Mg2CdZnO4 (P3m1), -2% biaxial strain in the (11-20) plane
functional: PBEsol
remark: without LO-TO splitting
top optical phonon: 621 cm-1

orthorhombic TiWSi4 (Amm2), +0.8% biaxial strain in the (001) plane
functional: SevenNet-0 (machine-learned potential)
energy relative to the unstrained cell: 1.064 meV/atom
mean in-plane stress, positive in tension: 1.457 GPa

hexagonal WTiC2 (P-6m2)
functional: PBE
density: 8.810 g/cm³
mean distance to the nearest neighbour: 2.085 Å
lattice constant a: 3.611 Å
lattice constant c: 4.268 Å
mean distance from the Ti site to its 4 nearest neighbours: 2.097 Å

tetragonal Pb2BiNbO6 (P4/mmm), on the lattice of Ba2BiNbO6
functional: PBEsol
mean distance to the nearest neighbour: 2.249 Å
mean distance from the Pb site to its 12 nearest neighbours: 3.027 Å

AgAlO2 (Pna21), +1.2% biaxial strain in the (010) plane
functional: PBEsol
longest distance from Ag to its first shell of neighbours: 2.496 Å
strain normal to the (010) plane: -1.345 %

wurtzite GaN (P63mc), +1% biaxial strain in the (0001) plane
functional: PET-MAD-S 1.6 (machine-learned potential)
lowest optical phonon at the zone centre (negative if imaginary): 142.8 cm⁻¹

alpha-quartz SiO2 (P3221), +1% uniaxial strain along [0001]
functional: PBE
remark: without LO-TO splitting
top optical phonon: 1140 cm-1
experiment: unstrained SiO2 (P3221): highest zone-centre phonon 1157 cm⁻¹ (1.5 K, infrared reflectivity fit)

tetragonal Cs2PbCdCl6 (P4/mmm), +1% biaxial strain in the (001) plane
functional: PBE
hole mass (harmonic mean over directions): 0.263 m_e

monoclinic In2GaAlO6 (Cm)
functional: LDA
remark: doubtful
hole mass (harmonic mean over directions): 3.735 m_e

rutile SnO2 (P42/mnm), +1.6% biaxial strain in the (001) plane
functional: PBEsol
strain normal to the (001) plane: -1.061 %

TaAg3 (Pm-3m), on the lattice of TaIr3
functional: PBE
remark: without LO-TO splitting
top optical phonon: 209 cm-1

Si2GeSn (Cm)
functional: GFN1-xTB (tight binding)
volume: 24.7 Å³/atom

hexagonal Cs2ThF6 (P-62m)
functional: PBEsol
elastic constant C33: 114.3 GPa
elastic constant C44: 12.70 GPa
Poisson's ratio (Hill average): 0.326
longitudinal speed of sound in a polycrystal: 3.356 km/s
transverse speed of sound in a polycrystal: 1.705 km/s
elastic Debye temperature: 213.6 K

face-centered cubic Cu
functional: PBE
density of states within about 0.2 eV of the Fermi level: 0.305 states/eV per atom
mean Fermi velocity: 10.89 10⁵ m/s
shear modulus (Hill average): 50.48 GPa
Young's modulus (Hill average): 135.3 GPa
elastic constant C11: 176.0 GPa
elastic constant C12: 124.0 GPa
experiment: shear modulus 48 GPa (bulk), Young's modulus 130 GPa (fcc), C11 168 GPa (single crystal, 300 K), C12 124.9 GPa (fcc)

trigonal W3MoS6Se2 (P3m1), -1.5% uniaxial strain along [11-20]
functional: PBE+D3(BJ)
mean transverse strain: 0.251 %

monoclinic Ga5Al3N8 (Cm), -0.75% uniaxial strain along [001]
functional: SevenNet-l3i5 (machine-learned potential)
volume: 11.3 Å³/atom

ZrSnS4, nanosheet
functional: PET-MAD-S 1.6 (machine-learned potential)
lowest optical phonon at the zone centre (negative if imaginary): 56.59 cm⁻¹

perite (PbBiO2Cl), -3% biaxial strain in the (100) plane, other dimensions held
functional: PBEsol
calculated band gap: 1.82 eV
experiment: PbBiO2Cl (Cmcm): optical gap 2.45 eV (at an unstated temperature, by diffuse reflectance, on a powder)

hexagonal Co3Pd (P-6m2)
functional: RPBE
density of states within about 0.2 eV of the Fermi level: 1.009 states/eV per atom
mean Fermi velocity: 2.910 10⁵ m/s
spin polarisation near the Fermi level: -69.67 %
largest spin moment on one atom: 1.852 μB

monoclinic IrNi3Si4 (Pm), +0.75% biaxial strain in the (010) plane
functional: r²SCAN
longest distance from Si to its first shell of neighbours: 2.683 Å
strain normal to the (010) plane: -1.160 %

trigonal Cd2SSe (P3m1), +0.5% biaxial strain in the (0001) plane
functional: PBEsol
calculated smallest direct gap: 0.506 eV

δ2-MoN
functional: r²SCAN
density of states within about 0.2 eV of the Fermi level: 0.457 states/eV per atom
mean Fermi velocity: 7.111 10⁵ m/s

ZrPtSi (F-43m)
functional: HSE06
calculated smallest direct gap: 2.488 eV

tetragonal ZrO2
functional: LDA
energy relative to the fluorite structure: -13.93 meV/atom